First-principles data

At the PBEsol level, Fe5Ni3 [C2, #5] shows an atomic volume of 10.9 Å^3/atom.

According to MACE-MPA-0 (machine-learned potential), HfSnO4 [P2_1/m, #11] has an atomic volume of 12.0 Å^3/atom.

According to PET-OMat-S (machine-learned potential), TiWO5 [Pm, #6] ((001) biaxial strain, ε = +1%) has an atomic volume of 12.6 Å^3/atom.

At the GFN1-xTB (tight binding) level, AlB5N6 [Amm2] (at 1 GPa) shows an atomic volume of 10.0 Å^3/atom.

At the PBEsol level, Ga5AlAs6 [Cm, #8] shows an atomic volume of 23.0 Å^3/atom.

According to rev-vdW-DF2, GaPSe3 [R-3, #148] has an atomic volume of 24.0 Å^3/atom.

At the PET-MAD-S 1.6 (machine-learned potential) level, YScN2 [P4/mmm, #123] (under uniaxial strain of +0.8% in the [110] direction) shows an atomic volume of 13.2 Å^3/atom.

At the GFN1-xTB (tight binding) level, Bi2Te3 [R-3m, #166] ((0001) biaxial strain, ε = +0.5%) shows an atomic volume of 30.4 Å^3/atom. Experiment gives unstrained Bi2Te3 (R-3m) a volume of 33.87 Å³/atom (diffraction).